First-principles data

Compound, Symmetry, Method, Atomic volume [Å³ per atom], lab value
Mg2GaPN4, Pmn21, HSE06 hybrid DFT, 10.9, -
tetragonal Sc4PtGa3, "I4/mmm, #139", r2SCAN meta-GGA, 18.3, -
NaCrSi2O6, C2/c, r2SCAN+U, 10.5, "volume 10.50 Å³/atom (297 K, diffraction)"
monoclinic LiAg3O4, "P2/m, #10", r2SCAN meta-GGA, 12.2, -
orthorhombic MgBON, "Pca21, #29", HSE06 hybrid DFT, 8.3, -
Ba2AgScO4, P4/mmm, r2SCAN meta-GGA, 17.9, -
Gd5Ru2O12, C2/m, r2SCAN meta-GGA, 13.6, -
orthorhombic YIr2B2, "Fddd, #70", r2SCAN meta-GGA, 14.6, volume 14.40 Å³/atom (diffraction)
rhombohedral RbCeTe2, "R-3m, #166", r2SCAN+rVV10, 39.7, volume 39.57 Å³/atom (diffraction)
wurtz-stannite Cu2FeSiS4, -, r2SCAN meta-GGA, 17.9, -
cubic TiAs, "Fm-3m, #225", r2SCAN meta-GGA, 17.4, -
hexagonal Ba3BiN, "P63/mmc, #194", r2SCAN+rVV10, 33.5, -
Na2GeS3, P-1, r2SCAN+rVV10, 22.2, -
K2NiF4-type K2CoF4, I4/mmm, r2SCAN meta-GGA, 15.3, -
trigonal As2Se, "P-3m1, #164", r2SCAN+D4, 23.0, -
monoclinic Cu2Ga2TeS3, "C2, #5", HSE06 hybrid DFT, 20.9, -
orthorhombic InSiAs, "Imm2, #44", r2SCAN+rVV10, 25.1, -
1H-CaAlSi, -, rev-vdW-DF2, 21.9, -
β-B2O3, Cmc21, r2SCAN meta-GGA, 7.5, B2O3 (P3121): volume 9.05 Å³/atom (diffraction)
rhombohedral CuGePS, "R3m, #160", r2SCAN+rVV10, 18.5, -
Zr6Pb2O, P4/mnc, r2SCAN meta-GGA, 20.5, -
BaGa2SiS6, P1, r2SCANh, 23.2, -
tetragonal AgZn2InS4, "I-4, #82", r2SCAN meta-GGA, 21.9, -
rhombohedral EuGd3S4, "R-3m, #166", r2SCAN meta-GGA, 22.5, -